At the HSEsol level, Pt2Ni3 (I4/mmm) (on the lattice of Pt2Ag3) shows a total magnetic moment per atom of 0.85 μB/atom.

According to MACE-MPA-0 (machine-learned potential), gallium arsenide (P6_3/mmc) has a Hill shear modulus of 24.06 GPa, a Young's modulus E in the Hill approximation of 64.84 GPa, a C11 of 94.45 GPa, a C12 of 59.80 GPa, a C13 of 50.47 GPa and a C33 of 129.7 GPa. In experiments on GaAs (F-43m), the shear modulus is 48.7 GPa and the Young's modulus is 116 GPa.

At the PBEsol+D3(BJ) level, In2Ga2S3Se (R3m) (remark: doubtful: it includes the strain energy of another functional's geometry) shows an enthalpy of formation of -0.65 eV per atom.

According to MACE-MPA-0 (machine-learned potential), Co4Au5In (P4/mmm) has a cell volume per atom of 15.8 A^3/atom.

According to r2SCAN meta-GGA, Rb2SnPbAsBi (Cm) has an energy per atom referenced to the P3m1-ordered phase with 0% unlike pairs of 3.909 meV per atom.

According to r2SCAN meta-GGA, Be2Si2P3As (Pm) (P1 order with 50% unlike pairs) has a cell volume per atom of 17.2 A^3/atom.

At the r2SCAN meta-GGA level, BaSr3Au4Sn4 (C2/m) shows a length of lattice vector a of 19.20 Å, a b of 4.793 Å, a lattice constant c of 8.256 Å, a ρ of 8.024 g/cm^3, an average nearest-neighbor distance of 2.968 Å and a lattice angle β of the conventional cell of 115.1 °.

According to r2SCAN meta-GGA, CdMn3Se2Te2 (R3m) (remark: not the ground state) has a cell volume per atom of 29.7 A^3/atom.

At the HSE06 hybrid DFT level, Sc2RuCu (Fm-3m) shows a calculated band gap Eg of 0.00 eV.

According to HSE06 hybrid DFT, ZnIn2GeO6 (R3) has an enthalpy of formation of -1.64 eV per atom.

At the r2SCAN meta-GGA level, HgInPS (R3m) shows a cell volume per atom of 25.9 A^3/atom.

According to MS2, iridium monoboride (Cmcm) (+3% biaxial strain in the (010) plane) has a DOS near EF (about ±0.2 eV) of 0.103 states/eV per atom.

According to MACE-MPA-0 (machine-learned potential), Mn3Ge (Pm-3n) has a cell volume per atom of 12.2 A^3/atom.

At the DFT (PBEsol) level, Ag2CdGeTe4 (I-42m) (-4.5% uniaxial strain along [100], other dimensions held) shows a strain energy of 12.21 meV per atom and an axial stress under uniaxial loading (tensile positive) of -2.815 GPa.

At the PBEsol+DMFT level, Co9ZnGa2 (P4/mmm) (at 8 GPa) shows a maximum long-time d-shell magnetic moment in the paramagnetic phase of 0.731 Bohr magnetons, a maximum instantaneous local moment of a d shell of 1.540 Bohr magnetons and a QP mass enhancement of 2.188.

At the SCAN0 level, CSe (Pnma) (at 0.5 GPa) (remark: doubtful: the result may owe much to the strain of another method's geometry) shows a median of the energy distribution of optical transitions of 7.170 eV.

According to r2SCAN meta-GGA, L12 Ni3Sn (+2.4% uniaxial strain along [001]) has a cell volume per atom of 12.7 A^3/atom. In the lab, unstrained Ni3Sn (Pm-3m) shows a volume of 13.03 Å³/atom (diffraction).

At the r2SCAN meta-GGA level, Sb4SSe5 (C2/m) (-1.2% biaxial strain in the (001) plane) shows a calculated band gap Eg of 0.00 eV.

According to DFT (PBEsol), Cs2KRbTe6 (Cm) has a calculated band gap Eg of 0.58 eV.

At the DFT (PBEsol) level, La2MnIr3P4 (P-4m2) shows a DOS near EF (about ±0.2 eV) of 0.476 states/eV per atom, a Hill shear modulus of 86.90 GPa, a Young's modulus E in the Hill approximation of 224.8 GPa, a C11 of 294.1 GPa, a C12 of 136.4 GPa and a C13 of 121.9 GPa.

At the HSE06 hybrid DFT level, Co6Al5Ga3 (Pm) (Pm order with 58% unlike pairs) shows a DOS near EF (about ±0.4 eV) of 0.459 states/eV per atom.

According to HSE06@PBE, Zn2SeTe (P-4m2) has a calculated Eg (direct) of 1.877 eV. In experiments on ZnSe0.5Te0.5 (alloy, F-43m), the band gap is 2.3 eV.

At the SevenNet-l3i5 (machine-learned potential) level, Cr8Pt (I4/mmm) shows a wavenumber of the lowest-lying optical phonon at the Brillouin zone centre (negative if imaginary) of 84.09 cm^-1.

At the r2SCAN meta-GGA level, Pb2CdSnSe2S2 (Pm) (-1.6% biaxial strain in the (100) plane) shows a maximum first-shell Pb–neighbour separation r_max of 3.136 Å and an out-of-plane strain ε⊥ for the (100) orientation of 1.581 %.